RbDyP$_{2}$O$_{7}$ (No. 14) / HSE06, on the structure from r2SCAN, of the electrons alone, at long wavelengths / HSE06 birefringence 0.016 / HSE06 refractive index 1.545
LiBO$_{2}$ (No. 57) / HSE06, on the structure from r2SCAN, of the electrons alone, at long wavelengths / HSE06 birefringence 0.085 / HSE06 refractive index 1.586
GeTe (No. 36) / HSE06, on the structure from r2SCAN+D4, of the electrons alone, at long wavelengths / HSE06 birefringence 1.167 / HSE06 refractive index 4.060 [expt.: GeTe (distorted rock-salt, R3m): refractive index = 6 (electronic part, low-frequency (long-wavelength) limit)]
CaSnTe$_{2}$ (No. 15) / HSE06, on the structure from r2SCAN+rVV10, of the electrons alone, at long wavelengths / HSE06 birefringence 0.124 / HSE06 refractive index 3.537
PbSeO$_{3}$ (No. 160) / HSE06, on the structure from r2SCAN+rVV10, of the electrons alone, at long wavelengths / HSE06 birefringence 0.158 / HSE06 refractive index 2.045 [expt.: PbSeO3 (P21/m): refractive index = 2.12 (mineral optics)]
W$_{3}$MoS$_{8}$ (No. 187) / HSE06, on the structure from r2SCAN+rVV10, of the electrons alone, at long wavelengths / HSE06 birefringence 1.341 / HSE06 refractive index 3.244
sulvanite-type Cu$_{3}$VTe$_{4}$ (No. 215) / HSE06, on the structure from r2SCAN, of the electrons alone, at long wavelengths / HSE06 birefringence 0.000 / HSE06 refractive index 2.950
PtHfS$_{4}$ (No. 10) / HSE06, on the structure from r2SCAN+rVV10, of the electrons alone, at long wavelengths / HSE06 birefringence 1.021 / HSE06 refractive index 2.973